Formula  Symmetry  Case  Theory  Result  measured
PdBa2Li7  #160  -  r2SCAN meta-GGA  cell volume per atom 28 Å³ per atom  -
LiNa4IO6  #12  -  r2SCAN meta-GGA  total magnetic moment per atom 0.0 μ_B/atom  -
SrB6O10 (strontium hexaborate)  #144  -  r2SCAN meta-GGA  high-frequency dielectric constant 2.35  -
LaCaSi4  #191  -  r2SCAN meta-GGA  cell volume per atom 21 Å³ per atom  -
KAsH2  #44  -  HSE06 hybrid DFT  calculated band gap E_g 2.5 eV  -
PdCuRbSe5  #11  -  r²SCAN's bands fitted to HSE06's (with spin-orbit coupling)  energy gap E_g of the band structure used, at the HSE06+SOC level 1.75 eV  -
Pb2OBr2  Ibam  -  HSE06 hybrid DFT  calculated band gap E_g 3.2 eV  -
ZrBrCl  #160  -  r²SCAN+rVV10  total magnetic moment per atom 0.0 μ_B/atom  -
ZrIBr  #62  -  r²SCAN+rVV10  DOS effective mass m_d* for holes 1.542 mₑ; energy separation to the next band at the valence band maximum 0.38 eV; contrast between electron and hole directions 16.4; larger of the average electron and hole effective masses 1.14 mₑ  -
Ca5Na7O4  #166  -  r2SCAN meta-GGA  calculated band gap E_g 0.0 eV  -
PdPt2B  Cmcm  no spin  r2SCAN meta-GGA  cell volume per atom 13 Å³ per atom  -
Ru2BaSb2  #139  -  r2SCAN meta-GGA  calculated density 7.86 g/cm3; signed distance to the hull of all other phases (positive above) 50 meV atom⁻¹; energy of cohesion 4.47 eV/atom; total DOS at the Fermi energy 0.32 per eV per atom  -
ScAlCO  R-3m  -  DFT (PBEsol)  cell volume per atom 11 Å³ per atom  volume 11.55 Å³/atom (293 K, diffraction)
ThNa2F6  #150  -  r2SCAN meta-GGA  high-frequency dielectric constant 2.29; lowest optical phonon frequency ω_opt(Γ) 52 1/cm; highest optical phonon frequency for q → 0 including the nonanalytic term 475 1/cm; average frequency ω_avg of the polar lattice vibrations 70 1/cm  -
CsTi2Sb2H  P4/mmm  -  DFT (PBEsol)  cell volume per atom 24 Å³ per atom  -
K3MoO7P  #12  -  r2SCAN meta-GGA  cell volume per atom 15 Å³ per atom  volume 15.26 Å³/atom (293 K, diffraction)